Calculated properties

CdAsP (space group C2, No. 5)
functional: DFT-PBEsol
density of states within about 0.2 eV of the Fermi level: 0.313 states/eV per atom

vanadium nickel silicide VNiSi (space group Pnma, No. 62)
functional: DFT-r2SCAN
bulk modulus: 214 GPa

Ga2S2Te (space group R-3m, No. 166)
functional: DFT (LDA)
formation energy: -0.56 eV/atom

nickel indium tin antimonide Ni6In2SnSb (space group Pmm2, No. 25)
functional: PET-OMat-S (machine-learned potential)
volume: 15.8 Å³/atom

Zr4Co3NiSi4 (space group I-42m), +1.5% biaxial strain in the (001) plane, other dimensions held
functional: DFT-r2SCAN
density of states within about 0.4 eV of the Fermi level: 0.773 states/eV per atom
spin polarisation near the Fermi level: -50.64 %
largest spin moment on one atom: 0.869 μB

L12 TaCo3 (space group Pm-3m, No. 221), -1.5% [111] uniaxial strain
functional: DFT-r2SCAN
lattice constant a: 3.593 Å
density: 12.81 g/cm³
mean distance to the nearest neighbour: 2.525 Å
shortest distance from Ta to its first shell of neighbours: 2.525 Å
longest distance from Ta to its first shell of neighbours: 2.556 Å
mean transverse strain: 0.339 %
expt.: unstrained TaCo3 (Pm-3m): a = 3.647 Å (295 K); unstrained TaCo3 (α, Cu3Au type, Pm-3m): density = 12.25 g/cm³ (X-ray density, metastable phase, X-ray diffraction)

NbMnAl intermetallic (space group P63/mmc, No. 194), ferromagnetic (0001) planes stacked antiferromagnetically
functional: DFT-PBEsol
magnetic moment: 0.00 μB/atom

Ru6SiSb (space group P4/mmm, No. 123)
functional: MACE-MPA-0 (machine-learned potential)
bulk modulus: 239 GPa